First-principles data

Within WC, CsRbSn2O3 in R-3m (-2.4% biaxial strain in the (10-10) plane) is found to have a calculated smallest valence-to-conduction band gap at the same k-point of 0.971 eV.

orthorhombic CsKS2 in Imm2 was studied in SevenNet-0 (machine-learned potential), where its formation energy per atom equals -0.93 eV atom⁻¹.

cubic CaSiO3 perovskite in Pm-3m (+1% uniaxial strain along [001]) was studied in PBEsol (remark: without LO-TO splitting), where its highest phonon wavenumber at q = 0 (without LO–TO splitting) equals 744 cm^-1.

rhombohedral InGa4N2As3 in R3m was studied in PET-OMAD-S (machine-learned potential), where its lowest optical phonon frequency at Γ (imaginary shown as negative) equals 25.26 cm^-1.

Within HISS+SOC, monoclinic La4GaPS2 in P2/m is found to have an average volume per atom of 27.5 Å³ per atom.

Within r2SCAN, rhombohedral Cd2Zn2S3Te in R3m (ε_biax = -2% in the (0001) plane) is found to have a lattice parameter a of 3.994 Å, a lattice parameter c of 41.41 Å, a ρ of 5.045 g/cm³, an average distance from each atom to its closest neighbor of 2.432 Å, a smallest first-neighbour distance of sulfur of 2.319 Å and a d_max from S to its first coordination shell of 2.512 Å.

Within optB88-vdW, rhombohedral Cs2MgC2O6 in R-3m (remark: doubtful: it relaxed to a cell whose proportions differ from the given one's by over 8%) is found to have an orientationally averaged effective hole mass (harmonic average) of 1.971 m0.

tetragonal In2Ga3N5 in I-4m2 was studied in PBEsol, where its lowest optical phonon frequency at Γ (imaginary shown as negative) equals 85.18 cm^-1.

Within HSE06, monoclinic Sn2Ge7Si in Cm is found to have an average volume per atom of 24.8 Å³ per atom.

Within EV93, alpha-Ga2O3 is found to have a calculated band gap of 3.20 eV. Experimentally, it has a band gap of 5.1 eV (α, corundum).

trigonal LaAuMgSb2 in P3m1 was studied in r2SCAN+SOC, where its formation energy per atom equals -0.85 eV atom⁻¹.

monoclinic TaNb3B4 in Cm was studied in r2SCAN, where its D(E) averaged from about 0.2 eV below to about 0.2 eV above EF equals 0.238 states/eV per atom.

tetragonal Nb4Mo in I4/m (ε_biax = +0.5% in the (001) plane) was studied in r2SCAN, where its lattice parameter a equals 7.382 Å, its lattice parameter c equals 3.222 Å, its ρ equals 8.842 g/cm³, its average distance from each atom to its closest neighbor equals 2.789 Å, its smallest first-neighbour distance of niobium equals 2.789 Å and its d_max from Nb to its first coordination shell equals 3.365 Å.

CaPbCl4 in P4/mmm was studied in SevenNet-0 (machine-learned potential) (remark: without LO-TO splitting), where its highest phonon wavenumber at q = 0 (without LO–TO splitting) equals 202 cm^-1.

Within HSE06, BeHgCd2S4 in R3m is found to have a θD from elastic constants of 213.7 K.

Within HSE06, tetragonal PrMn2Ge2 in I4/mmm is found to have a degree of spin polarisation around EF of -26.50 % and a largest local magnetic moment (spin contribution) of 3.731 μ_B. Measurements on it find an ordered moment of 3.23 μB (for Mn, 10 K, neutron diffraction).